First-principles data

## rhombohedral SrZnC₂O₆ in R3̄, No. 148, -0.75% biaxial strain in the (10-10) plane
BLYP results
average volume per atom: 12.4 Å3/atom

## Rb2ZnO2 in Ibam
r2SCAN results
average volume per atom: 18.8 Å3/atom
expt.: Rb2ZnO2 (P21/c): volume 21.15 Å³/atom (diffraction)

## monoclinic MoSeTe in Pm, No. 6
rVV10 results
average volume per atom: 24.3 Å3/atom

## K3Sc3Se2STe3 in Cm
PET-MAD-S 1.6 (machine-learned potential) results
average volume per atom: 28.6 Å3/atom

## rhombohedral calcium cadmium zinc selenide CaCd₂ZnSe₄ in R3m, No. 160
HISS results
average volume per atom: 28.5 Å3/atom

## rhombohedral In₇P₄As₃ in R3m, No. 160
PET-OMAD-S (machine-learned potential) results
average volume per atom: 26.6 Å3/atom

## Ta4Ge3Sn in Pm
r2SCAN-L results
average volume per atom: 19.3 Å3/atom

## Cu2CdSnTe4 in I-42m
HSE06 results
average volume per atom: 30.5 Å3/atom

## trigonal Sn₇Ge₄Si in P3m1, No. 156
PET-OMat-S (machine-learned potential) results
average volume per atom: 30.8 Å3/atom

## cubic ZrO₂
HSE06 results
average volume per atom: 10.9 Å3/atom
expt.: volume 11.34 Å³/atom (diffraction)

## tetragonal lanthanum copper silver germanide LaCuAgGe₂ in I4̄m2, No. 119
PBEsol results
average volume per atom: 19.0 Å3/atom

## monoclinic lanthanum hafnium oxide La₂HfO₅ in C2/c, No. 15
SevenNet-0 (machine-learned potential) results
average volume per atom: 15.4 Å3/atom

## tetragonal Rb₂TiCl₄Br₂ in I4/mmm, No. 139, +0.8% biaxial strain in the (001) plane
HSE06 results
average volume per atom: 31.3 Å3/atom

## rhombohedral cesium hydride CsH in R3m, No. 160
MS1 results
average volume per atom: 33.5 Å3/atom
expt.: CsH (Fm-3m): volume 32.40 Å³/atom (diffraction)

## orthorhombic KLaGe₂O₆ in Imm2, No. 44
PBEsol results
average volume per atom: 11.0 Å3/atom

## orthorhombic calcium oxide CaO₂ in Cmcm, No. 63
WC results
average volume per atom: 13.9 Å3/atom

## monoclinic strontium tin iodide Sr₂SnI₆ in C2/m, No. 12, +1.5% biaxial strain in the (001) plane
PET-OMat-S+D3(BJ) (machine-learned potential) results
average volume per atom: 44.2 Å3/atom

## monoclinic InGaAl₄N₃P₃ in Cm, No. 8
PET-MAD-S 1.6 (machine-learned potential) results
average volume per atom: 15.8 Å3/atom

## rhombohedral barium indium phosphide BaIn₂P₂ in R3̄m, No. 166
PET-OMAD-S (machine-learned potential) results
average volume per atom: 27.4 Å3/atom
expt.: BaIn2P2 (P21/m): volume 26.92 Å³/atom (90 K, diffraction)

## LaBiAl2O6 in Imm2, -1.5% uniaxial strain along [100]
r2SCAN results
average volume per atom: 10.9 Å3/atom

## orthorhombic CaPd₂As₂P₂ in Immm, No. 71
PBEsol results
average volume per atom: 20.4 Å3/atom

## rhombohedral yttrium gallium selenide YGaSe₃ in R3m, No. 160
r2SCAN+D3(BJ) results
average volume per atom: 26.3 Å3/atom

## KAgF2 in P63/mmc
r2SCAN+D4 results
average volume per atom: 16.2 Å3/atom

## full-Heusler ScPd₂Sn, +1% uniaxial strain along [001]
rev-vdW-DF2 results
average volume per atom: 18.0 Å3/atom
expt.: unstrained ScPd2Sn (Fm-3m): volume 17.19 Å³/atom (diffraction)

## tetragonal ordered GaAs₀.₆Sb₀.₄ in I4̄m2, No. 119
LDA results
average volume per atom: 24.4 Å3/atom

## cubic NbCo₂Pt intermetallic in Fm3̄m, No. 225
LAK results
average volume per atom: 14.6 Å3/atom

## Sn3Ge2Si3 in P3m1, at 1 GPa
OFR2 results
average volume per atom: 25.2 Å3/atom

## monoclinic ordered Al₀.₅In₀.₅SiS₃ in Cm, No. 8
LDA results
average volume per atom: 20.0 Å3/atom

## tetragonal AuAg intermetallic in P4/nmm, No. 129
EAM (force field) results
average volume per atom: 17.0 Å3/atom

## MgTaRu2 in Fm-3m
LDA results
average volume per atom: 14.5 Å3/atom

## monoclinic LuInSb₂O₈ in Cm, No. 8
PBEsol results
average volume per atom: 14.5 Å3/atom

## monoclinic ScSbSeTe₂ in C2/m, No. 12
rVV10 results
average volume per atom: 30.9 Å3/atom